Calculated properties

With HSE06+D3, we obtain for CuSe3Br [No. 53] a bulk modulus B0 of 29 GPa.

Calculations on delafossite CrPdO2 with optB86b-vdW, Reuss's bound, as under hydrostatic pressure yield a bulk modulus B0 of 160 GPa.

With revPBE, we obtain for CoSb3 skutterudite a bulk modulus B0 of 80 GPa. As measured, it has a bulk modulus of 84 GPa (skutterudite).

Calculations on diaspore (AlO(OH)) [Pnma] with r2SCAN+rVV10 yield a bulk modulus B0 of 160 GPa. In the lab, AlO(OH) (Pnma) shows a bulk modulus of 145.3 GPa (ultrasonics by Haussühl).